Simulation summary

- NaFeO₂ (P4₁2₁2, No. 92): HSEsol calculated smallest direct gap 4.570 eV, largest spin moment on one atom 3.969 μB; vs experiment: NaFeO2 (β, Pna21): ordered moment 4.2 μB (for Fe, 290 K)
- MgCdZn₂O₄ (Amm2, No. 38): DFT-PBE lowest optical phonon at the zone centre (negative if imaginary) 54.58 cm⁻¹
- KLaSi4 (Pmmm): DFT-PBEsol density of states within about 0.2 eV of the Fermi level 0.469 states/eV per atom
- YIn2N3 (P-3m1): PET-MAD-S 1.6 (machine-learned potential) (remark: without LO-TO splitting) highest zone-center phonon 573 cm⁻¹
- SnGeO₄ (Cmmm, No. 65), +2% biaxial strain in the (001) plane: PBE+D3(BJ) lowest optical phonon at the zone centre (negative if imaginary) 119.5 cm⁻¹
- Hg₄SSe₂Te (P3m1, No. 156): SevenNet-0 (machine-learned potential) bulk modulus 40 GPa
- Co₂GeSi (P4/mmm, No. 123): DFT-PBEsol density of states within about 0.2 eV of the Fermi level 0.572 states/eV per atom, mean Fermi velocity 3.687 10⁵ m/s, spin polarisation near the Fermi level -6.67 %, largest spin moment on one atom 0.418 μB, Drude plasma energy (mean over directions) 5.060 eV, Drude plasma energy (in the basal plane) 5.070 eV
- Ag₂ZnSnS₄ (I4̄2m, No. 121), +1.5% biaxial strain in the (110) plane, other dimensions held: HSE06@PBE calculated band gap 1.16 eV
- Cd₃ZnSe₄ (P2₁, No. 4): DFT-r2SCAN formation energy -0.77 eV per atom
- Ge₅Si₁₁ (Pm, No. 6), -0.5% biaxial strain in the (001) plane: DFT-r2SCAN lattice constant a 6.706 Å, lattice constant b 3.877 Å, lattice constant c 12.93 Å, density 3.372 g/cm³, mean distance to the nearest neighbour 2.365 Å, shortest distance from Ge to its first shell of neighbours 2.367 Å
- CuO (P42/mmc), +1.5% shear strain between [110] and [001]: DFT-PBE mean distance to the nearest neighbour 1.956 Å, shortest distance from Cu to its first shell of neighbours 1.956 Å, longest distance from Cu to its first shell of neighbours 1.960 Å
- paraelectric LiNbO3 (R-3c), -1.5% biaxial strain in the (11-20) plane: DFT-PBEsol strain normal to the (11-20) plane 0.930 %
- Ti₃Nb₂N₅ (R3̄m, No. 166): LAK volume 10.3 Å³ per atom
- Zn2InAlO5 (P63/mmc): DFT-PBEsol elastic constant C13 120.7 GPa, elastic constant C33 288.4 GPa, elastic constant C44 48.21 GPa, Poisson's ratio (Hill average) 0.352, longitudinal speed of sound in a polycrystal 6.523 km/s, transverse speed of sound in a polycrystal 3.120 km/s
- B2 PdCu: MACE-MPA-0 (machine-learned potential) formation energy -0.13 eV per atom; vs experiment: formation enthalpy -25.3 kJ/mol
- W₃MoS₃Se₅ (Cm, No. 8), +1.6% biaxial strain in the (100) plane, other dimensions held: GFN1-xTB (tight binding) energy relative to the unstrained cell 5.843 meV/atom, mean in-plane stress, positive in tension 3.092 GPa
- HfZr₂TiO₈ (Cmmm, No. 65), -2% biaxial strain in the (001) plane: DFT-PBE static dielectric constant 79.3
- wurtzite MgO (P63mc), +1.8% shear strain between [1-100] and [0001]: DFT-PBE calculated smallest direct gap 3.402 eV; vs experiment: unstrained MgO (rock-salt, Fm-3m): band gap 7.8 eV (approximate)
- WRh (P6̄m2, No. 187): vdW-DF-C09 elastic Debye temperature 364.6 K
- Ti₃SiO₈ (C2/m, No. 12): DFT-PBE hole mass (harmonic mean over directions) 2.155 m_e
- Pd₂CoNiO₄ (P2/m, No. 10): PET-OMat-S (machine-learned potential) (remark: without LO-TO splitting) highest zone-center phonon 649 cm⁻¹
- Pd₂SeTe, freestanding sheet, on the lattice of Ni2SeTe: DFT-HSE06 calculated band gap 0.00 eV
- In₅Sn (R32, No. 155), +1% biaxial strain in the (0001) plane: PBE+SOC volume 28.0 Å³ per atom
- Cu₃PS₄ (Pmn2₁, No. 31): DFT-PBEsol formation energy -0.33 eV per atom